Computed values

K2CdSn (space group Cmcm) by DFT-LDA → ΔH_f -0.3 eV/atom
NiCo2Mo3Si3 (space group P3m1, no. 156) by DFT (PBEsol) → C33 304.3 GPa, C44 35.55 GPa, ν_VRH 0.425, longitudinal wave speed c_L in a polycrystal 5.865 km/s, transverse acoustic velocity v_T in polycrystalline form 2.116 km/s, θ_D from the mean sound velocity 297.0 K
HgCd2ZnLa4Si4 (space group C2, no. 5) by HSE06 hybrid DFT → mean density of states in a window of roughly ±0.4 eV centred on E_F 0.456 states/eV per atom
TiSe2 (space group R-3m), at 4 GPa by GAM → calculated VBM–CBM gap 0.0 eV [measured: TiSe2 (1T, normal state (1x1x1), P-3m1) at ambient pressure: band gap = 0.08 eV (300 K, ARPES)]
Sr3Mg4Y (space group P4/mmm) by WC → incompressibility 26 GPa
Fe2NbSr3O9 (space group P-3m1, no. 164) by DFT (PBEsol) → total magnetic moment per atom 0.4 μ_B/atom
GeBr3 (space group R-3, no. 148) by rev-vdW-DF2 → mean atomic volume 35 Å³/atom
Ni8As2P (space group C2/m, no. 12), +1.6% biaxial strain in (001), no Poisson relaxation by MACE-MPA-0 (machine-learned potential) → E_strained − E_unstrained 6.854 meV per atom, half-trace of the in-plane stress tensor (compression negative) 5.601 GPa
Cd3AuSr2 (space group Imm2, no. 44) by MACE-MPA-0 (machine-learned potential) → ΔH_f -0.4 eV/atom
AgCrZr2 (space group P4/mmm, no. 123), biaxially strained by +2% in the (001) plane by vdW-DF3-opt2 → mean density of states in a window of roughly ±0.2 eV centred on E_F 1.063 states/eV per atom, avg. Fermi velocity v_F 2.937 10⁵ m/s
Hf2MnNi3 (space group R-3m), spins parallel by r2SCAN meta-GGA → total magnetic moment per atom 0.5 μ_B/atom
WLuBa2O6 (space group P4/mmm, no. 123), P4/mmm-ordered, unlike-pair fraction 33% by r2SCAN meta-GGA → mean density of states in a window of roughly ±0.4 eV centred on E_F 0.257 states/eV per atom, total energy with respect to the Fm-3m-ordered phase 103.2 meV per atom